DFT results

According to rVV10, Ni2FeClBr5 (P3m1) has a net spin moment of 0.89 Bohr magnetons per atom.

At the GGA-PBE level, LiFePO4 (I-4) (spins ferromagnetic) shows a net spin moment of 0.57 Bohr magnetons per atom. In the lab, LiFePO4 (orthorhombic olivine, Pnma) shows a saturation moment per atom of 0.6286 μB (single crystal, in a saturating field, 5 K, pulsed-field magnetization).

At the GGA-PBE level, CoIrAgCu (P3m1) (remark: doubtful) shows a net spin moment of 0.59 Bohr magnetons per atom.

According to GGA-PBE, VSi (F-43m) (remark: doubtful) has a net spin moment of 0.29 Bohr magnetons per atom.

At the GGA-PBE level, SrNi9P5 (P63/mmc) shows a net spin moment of 0.00 Bohr magnetons per atom.

According to GGA-PBE, Mn2Fe3Ni5 (P2/m) (-1.5% biaxial strain in the (001) plane) has a net spin moment of 1.77 Bohr magnetons per atom.

At the r²SCAN level, RuNbO4 (Cmmm) (-2.4% biaxial strain in the (001) plane) shows a net spin moment of 0.17 Bohr magnetons per atom.

At the TPSS level, CsMnI3 (P63/mmc) shows a net spin moment of 0.00 Bohr magnetons per atom.